DFT results

ordered Mg0.5Zn0.5O (No. 31), (001) biaxial strain, ε = +1.6% | DFT (PBE) (remark: without LO-TO splitting) | highest optical phonon frequency at Γ 518 cm-1
sodium iodide (No. 225) | DFT (PBEsol) (remark: without LO-TO splitting) | highest optical phonon frequency at Γ 118 cm-1; vs lab value: NaI (Fm-3m): highest zone-centre phonon 115 cm⁻¹ (film, far-infrared transmission)
Ba3Ge2 (P43212) | PET-OMAD-S (machine-learned potential) (remark: without LO-TO splitting) | highest optical phonon frequency at Γ 192 cm-1
ordered AlSe0.5S0.5 (No. 156), (0001) biaxial strain, ε = +0.8% | PBE+D3(BJ) (remark: without LO-TO splitting) | highest optical phonon frequency at Γ 474 cm-1
naquite (iron monosilicide), -3% [111] uniaxial strain | SevenNet-0 (machine-learned potential) (remark: without LO-TO splitting) | highest optical phonon frequency at Γ 419 cm-1; vs lab value: unstrained FeSi (cubic B20, P213): highest zone-centre phonon 436 cm⁻¹ (Raman scattering)
ordered Hf0.25Zr0.75S2 (No. 115) | MACE-MPA-0 (machine-learned potential) (remark: without LO-TO splitting) | highest optical phonon frequency at Γ 330 cm-1
gold(I) chloride (No. 194) | PET-OMat-S (machine-learned potential) (remark: without LO-TO splitting) | highest optical phonon frequency at Γ 109 cm-1
ordered Zr0.25Ti0.75Se2 (No. 21) | SevenNet-l3i5 (machine-learned potential) (remark: without LO-TO splitting) | highest optical phonon frequency at Γ 256 cm-1
aluminum nitride | DFT (PBE) (remark: without LO-TO splitting) | highest optical phonon frequency at Γ 708 cm-1; vs lab value: AlN (F-43m): highest zone-centre phonon 646 cm⁻¹ (film, infrared spectroscopic ellipsometry)
In2O2Te (I4/mmm) | MACE-MPA-0 (machine-learned potential) (remark: without LO-TO splitting) | highest optical phonon frequency at Γ 505 cm-1
perovskite cesium cadmium fluoride, (001) biaxial strain, ε = +2% | DFT (PBEsol) (remark: without LO-TO splitting) | highest optical phonon frequency at Γ 409 cm-1
PtPb (P63/mmc) | r2SCAN meta-GGA (remark: without LO-TO splitting) | highest optical phonon frequency at Γ 162 cm-1
CdSnO2 (P4mm), at 3 GPa | CHGNet 0.3.0+D3(BJ) (machine-learned potential) (remark: doubtful: it relaxed to a cell whose proportions differ from the given one's by over 8%; without LO-TO splitting) | highest optical phonon frequency at Γ 384 cm-1
LaLuNb2O8 (No. 82) | SevenNet-l3i5+D3(BJ) (machine-learned potential) (remark: without LO-TO splitting) | highest optical phonon frequency at Γ 773 cm-1
beta-quartz germanium dioxide (No. 180) | rigid-ion Morse (force field) (remark: without LO-TO splitting) | highest optical phonon frequency at Γ 1048 cm-1; vs lab value: GeO2 (rutile, P42/mnm): highest zone-centre phonon 870 cm⁻¹ (single crystal, nonpolarized backscattering Raman)
AlScO3 (No. 156) | MACE-MPA-0 (machine-learned potential) (remark: without LO-TO splitting) | highest optical phonon frequency at Γ 723 cm-1
alpha-tantalum hemicarbide, (0001) biaxial strain, ε = +2% | DFT (PBE) (remark: without LO-TO splitting) | highest optical phonon frequency at Γ 618 cm-1
CsKClI (R3m), +1.12% shear strain between [1-100] and [0001] | DFT (PBE) (remark: without LO-TO splitting) | highest optical phonon frequency at Γ 111 cm-1
HfS2, sheet | PBE+D3(BJ) (remark: without LO-TO splitting) | highest optical phonon frequency at Γ 321 cm-1
In2Te5 (I4/m) | DFT (PBEsol) (remark: without LO-TO splitting) | highest optical phonon frequency at Γ 187 cm-1
La3Se4Br (No. 12) | SevenNet-l3i5 (machine-learned potential) (remark: without LO-TO splitting) | highest optical phonon frequency at Γ 204 cm-1
Ag3Y2In3 (No. 187) | PET-OMat-S (machine-learned potential) (remark: without LO-TO splitting) | highest optical phonon frequency at Γ 187 cm-1
rock-salt lanthanum monosulfide (No. 225) | PET-OMat-S (machine-learned potential) (remark: without LO-TO splitting) | highest optical phonon frequency at Γ 251 cm-1
orthorhombic PtSi (Pnma), at 12 GPa | DFT (PBEsol) (remark: without LO-TO splitting) | highest optical phonon frequency at Γ 431 cm-1
Ca2TiSnO6 (No. 123) | PET-OMat-S (machine-learned potential) (remark: without LO-TO splitting) | highest optical phonon frequency at Γ 787 cm-1
C15 Au2Pb, (001) biaxial strain, ε = -1% | EAM (force field) (remark: without LO-TO splitting) | highest optical phonon frequency at Γ 130 cm-1
Al4HfTaC5 (No. 160) | MACE-MPA-0 (machine-learned potential) (remark: without LO-TO splitting) | highest optical phonon frequency at Γ 712 cm-1
Sn2PbP2 (No. 115) | DFT (PBE) (remark: without LO-TO splitting) | highest optical phonon frequency at Γ 181 cm-1
magnesium iodide, freestanding sheet, uniaxial ΔL/L_0 = +0.8% along the in-plane direction orthogonal to a shortest lattice vector | vdW-DF-cx (remark: without LO-TO splitting) | highest optical phonon frequency at Γ 302 cm-1
TiSiN2O (No. 9), (001) biaxial strain, ε = +1.2% | DFT (PBEsol) (remark: without LO-TO splitting) | highest optical phonon frequency at Γ 930 cm-1
ordered Si0.5Sn0.5 (No. 186), (0001) biaxial strain, ε = +0.5% | DFT (PBE) (remark: without LO-TO splitting) | highest optical phonon frequency at Γ 333 cm-1
GeS, sheet | PET-OMAD-S (machine-learned potential) (remark: without LO-TO splitting) | highest optical phonon frequency at Γ 332 cm-1